DFT results

LaAl₃C₃ (space group P6₃/mmc) | r2SCAN+rVV10 | E_f: -0.28 eV per atom
Zn₂GaPN₄ (space group I4̄) | r2SCAN+rVV10 | cell volume per atom: 10.5 Å3/atom
RbTaNb₂O₈ (space group Cmmm) | r2SCAN+rVV10 | mass density: 6.14 g/cm³ | signed distance to the hull of all other phases (positive above): 23 meV atom⁻¹ | E_coh: 6.71 eV per atom
Y₃O₂ (space group P3̄m1) | r2SCAN meta-GGA | cell volume per atom: 20.7 Å3/atom
CoNiBeSi (space group P2₁) | r2SCAN meta-GGA | compression modulus: 200 GPa
weberite-type Ag₂Te₂O₇(0 1 0) slab | r2SCAN meta-GGA | work function φ: 5.77 eV
Zr₁₄O₃N₁₃ (space group Pm) | DFT (PBEsol) | magnetic moment: 0.00 μB per atom
Au (space group Fm-3m), no spin | r2SCAN meta-GGA | cell volume per atom: 17.5 Å3/atom [measured: Au (Fm-3m): volume = 16.88 Å³/atom (293 K, diffraction)]
AcNi2B2 (space group I4/mmm) | DFT (PBEsol) | shear modulus G: 52 GPa | modulus of elasticity: 137 GPa
HfGeAs(0 0 1) slab (space group P4/nmm), slab: large | RPBE | H adsorption energy (RPBE): -0.22 eV | adsorption energy of OH calculated with the RPBE functional: 0.32 eV | E_ads(H) − E_ads(OH) (RPBE): -0.55 eV
KInH4 (space group Pnma) | DD-r2SCANH with spin-orbit coupling | DD-r2SCANH minimum direct gap minus fundamental gap: 0.21 eV
Ba₇LaO₈ (space group Fm3̄m) | r2SCAN+rVV10 | magnetic moment: 0.00 μB per atom
YbTi₈O₆ (space group C2/m) | r2SCAN meta-GGA | cell volume per atom: 12.8 Å3/atom
La₇O₈Te₂ (space group I4mm) | r2SCAN+D4 | mass density: 5.86 g/cm³ | signed distance to the hull of all other phases (positive above): 76 meV atom⁻¹ | density of states at the Fermi energy: 0.08 per eV per atom
ordered Zr₀.₀₆₂₅Ti₀.₉₃₇₅O₂ (space group I4̄m2) | r2SCAN meta-GGA | mass density: 3.95 g/cm³ | signed distance to the hull of all other phases (positive above): 10 meV atom⁻¹ | E_coh: 6.82 eV per atom
Sr₇Mg₄Cd₁₃As₁₆ (space group P3m1) | G0W0 from r2SCAN (with r2SCAN's spin-orbit coupling added) | calculated direct QP gap (G₀W₀+SOC): 1.06 eV | lowest direct bandgap relative to the fundamental bandgap (one-shot GW with spin-orbit interaction): 0.00 eV
Na₂GaRhSe₄ (space group P2/m), start: r²SCAN | G0W0 from r2SCAN | minimum direct gap from r²SCAN-based G₀W₀: 1.84 eV | ΔEg (direct minus fundamental, G0W0 from r²SCAN): 0.19 eV
ordered K₀.₅Li₀.₅DyMo₂O₈ (space group C2/c) | r2SCAN+rVV10 (remark: 4f moments left out) | magnetic moment: 0.00 μB per atom
scandium tellurate (space group P321) | r2SCAN+rVV10 | cell volume per atom: 11.8 Å3/atom
MgGa₂SiN₄ (space group Pmn2₁), B on the Si site | the study of a defect (r2SCAN, against HSE06's band edges, with one trapped carrier's self-interaction removed) | ΔEf of the defect at midgap under optimal growth conditions for its formation: 1.87 eV
Na4Se2S (space group P42/mcm) | r2SCAN meta-GGA | mass density: 2.88 g/cm³ | E_coh: 2.77 eV per atom
KPtVO₄ (space group P4₂/mnm) | r2SCAN+rVV10 | E_f: -1.82 eV per atom
Ta₂NbB₆ (space group P6/mmm) | DFT (PBEsol) | cell volume per atom: 9.1 Å3/atom
B33 ZrAl(0 0 1) slab | r2SCAN meta-GGA | surface energy σ: 1.82 J/m^2